With PBEsol, we obtain for rutile VO2 in P42/mnm (started as rutile) a net spin moment of 0.33 μB per atom.
With LDA, we obtain for a nanosheet of Mn1 S3 Si1 a DOS(E_F) of 0.439 states/eV per atom, a spin polarisation near the Fermi level of -40.38 % and a maximum site-projected spin moment of 2.228 μB.
Calculations on trigonal ordered MoS0.75Se1.25 in #156 (P3m1 order with 25% unlike pairs) with GFN1-xTB (tight binding) (remark: doubtful: it relaxed to a cell whose proportions differ from the given one's by over 8%) yield a volume of 19.3 Å³/atom.
With MACE-MPA-0 (machine-learned potential), we obtain for a nanosheet of Mo1 S1 Se1 (+1.5% uniaxial strain in its plane, at right angles to a shortest lattice vector) a strain-induced change in total energy of 2.694 meV/atom and a uniaxial membrane stress (negative in compression) of 1.835 N/m.
Calculations on tetragonal Fe-Pt-Pd compound Fe2Pt3Pd3 in #99 (+1.6% biaxial strain in the (001) plane) with PBEsol yield an electronic density of states near the Fermi level (within about 0.2 eV) of 1.065 states/eV per atom, a spin polarisation near the Fermi level of -41.22 %, a maximum site-projected spin moment of 3.225 μB and a direction-averaged in-plane stress σ_ip (positive for tension) of 3.776 GPa.
With PBE, we obtain for monoclinic Cr2CoP3 (chromium cobalt phosphide) in #6 a net spin moment of 0.08 μB per atom.
Calculations on rhombohedral Li4Ag2ZnSi (lithium silver zinc silicide) in #160 with MACE-MPA-0 (machine-learned potential) (remark: without LO-TO splitting) yield a top zone-centre optical mode of 376 1/cm.
Calculations on trigonal MgZn2O3 (magnesium zinc oxide) in #156 (+1.5% biaxial strain in the (0001) plane) with PET-MAD-S 1.6 (machine-learned potential) yield a strain-induced change in total energy of 4.303 meV/atom and a direction-averaged in-plane stress σ_ip (positive for tension) of 3.838 GPa.
Calculations on trigonal C3 Mo3 Sn2 Zr2 in #156 (at 6 GPa) with PBE yield an a-axis length of 3.307 Å, a unit-cell parameter c of 18.31 Å, a D_calc of 7.121 g/cm³, a mean nearest-neighbor separation of 2.266 Å, a minimum distance from Zr to its nearest neighbors of 2.794 Å and a longest Zr–neighbour distance in the first coordination sphere of 3.307 Å.
Calculations on cubic ordered Ba0.5Sr0.5TiO3 in #225 with PBE (remark: doubtful) yield a hole effective mass (harmonic mean over directions) of 1.105 m_e.
Calculations on orthorhombic MnHg2Ge2 (manganese mercury germanide) in #69 with PBEsol (remark: not the ground state) yield a D_calc of 10.37 g/cm³, a mean nearest-neighbor separation of 2.478 Å, an a-axis length of 5.784 Å, a unit-cell parameter b of 7.367 Å, a unit-cell parameter c of 9.044 Å and a mean distance between the germanium site and the 2 closest atoms of 2.341 Å.
Measurements on unstrained OsSi (P213) find a volume of 13.22 Å³/atom (diffraction). With MACE-MPA-0 (machine-learned potential), we obtain for B20 OsSi (+1% biaxial strain in the (111) plane) a volume of 13.8 Å³/atom.